Ce2BiO6 in I4/mmm, no. 139 / r2SCAN+rVV10 / V/N: 13 Å³ per atom
V2Mo4N7 in P63/mcm, no. 193 / r²SCAN / V/N: 10 Å³ per atom
Al5C3N in P63/mmc, no. 194 / r²SCAN / V/N: 11 Å³ per atom; vs experiment: Al5C3N (P63mc): volume 11.22 Å³/atom (diffraction)
Rb3BO3(100) surface in P21/c, no. 14 / r²SCAN / electron affinity χ from a semilocal functional: -0.75 eV / semi-local DFT ionization potential (IP): 2.45 eV
ReB6O12 in P-1, no. 2 / r²SCAN / ΔE_f: -2.3 eV per atom
InOCl in Pmmn, no. 59, point defect Zn_{In} / the study of a defect (r2SCAN+rVV10, against HSE06's band edges, with one trapped carrier's self-interaction removed) / dopant defect formation energy with E_F at the centre of the gap: 1.51 eV
Ca5V3O13 in P1, no. 1 / r2SCAN+rVV10 / B_0: 79 GPa
HfTa2C3 in P4/nmm, (110) surface / r²SCAN / work function: 3.5 eV
Sn14RuTe13 in R-3 / PBEsol / V/N: 29 Å³ per atom
Ra(NO3)2 in P21/m, no. 11 / HSE06 / computed min. direct gap: 5.23 eV
YCu2ScTe2Se2 in P3m1, no. 156, point defect V_{Cu} / the study of a defect (r2SCAN, against HSE06's band edges) / defect formation energy at mid-gap under the most favorable growth conditions: -0.51 eV
Hf3Sn2C2 in P-3m1, no. 164 / PBEsol / density ρ: 11.18 g/cm3 / energy above the lowest-energy combination of other phases: 35 meV atom⁻¹ / density of states at the Fermi level: 0.20 per eV per atom
ZnFe3Ga28N32 in P3m1, no. 156 / PBEsol (remark: the magnetic order is undecided) / magnetic moment: 0.1 μB/atom
Ti3O(0001) surface in P-31c, no. 163 / r2SCAN+rVV10 / work function: 4.7 eV
NaMnFeO4(010) surface in Pmmn, no. 59 / r²SCAN / ionization potential: 2.0 eV
Co2Ir3(0001) surface in P63/mmc, no. 194, slab: large / r²SCAN / r²SCAN adsorption energy of F: 0.54 eV
Sn2GeO6 in P321, no. 150 / HSE06 / V/N: 11 Å³ per atom
Ga2SiTe in I-42d, (211) surface / r2SCAN+rVV10 / surface energy: 0.8 J/m2
In2SbSe2 in P-3m1, no. 164 / r2SCAN+rVV10, harmonic / lowest Γ-point optical phonon frequency (r2SCAN, negative if imaginary): 15 1/cm / highest Γ-point phonon frequency without LO-TO splitting (r2SCAN): 225 1/cm / r2SCAN frequency of the softest cell-doubling mode (imaginary shown as negative): 9 1/cm / wavenumber of the largest imaginary mode at the r²SCAN level (written as negative, 0 if absent): 0 1/cm / highest phonon frequency calculated with r2SCAN: 226 1/cm / phonon DOS centroid (r2SCAN): 125 1/cm
NaPtGa2(0001) surface in P-3m1, no. 164 / r2SCAN+rVV10 / surface energy: 0.3 J/m2
Yb2Si5N8 in Cc, neutral N vacancy / r²SCAN / total magnetic moment change ΔM upon vacancy formation: 0.02 Bohr magnetons
monoclinic CoGeO3 / r2SCAN+U / first-step weight loss due to O2 release: 8.9 %
La2Nb3C5 in Pmmn, no. 59 / r²SCAN / ΔE_f: -0.5 eV per atom
HfTe5 in Cmcm, no. 63 / r2SCAN+rVV10 / B_0: 25 GPa
Ni2MoO6 in Pbcn, no. 60 / r2SCAN+U / density ρ: 5.80 g/cm3 / energy above the lowest-energy combination of other phases: 125 meV atom⁻¹
Pa4N5Te3(001) surface in I4/mmm, no. 139 / r²SCAN / work function: 6.0 eV
Mn2FeRh4Pb in Pmmn, no. 59 / r²SCAN / magnetic moment: 1.8 μB/atom
RuSbS in Pbca, no. 61 / r2SCAN+rVV10 / magnetic moment: 0.0 μB/atom
InGaSe3 in R3m, no. 160 / r2SCAN+rVV10 / V/N: 25 Å³ per atom
Sr2WO5 in Pnma, no. 62 / HSE06 / ΔE_f: -2.7 eV per atom
AgAuSe in C2/m, no. 12 / r²SCAN / V/N: 22 Å³ per atom
SmZr2N3 in P63mc, no. 186 / r²SCAN (remark: 4f moments left out) / magnetic moment: 0.0 μB/atom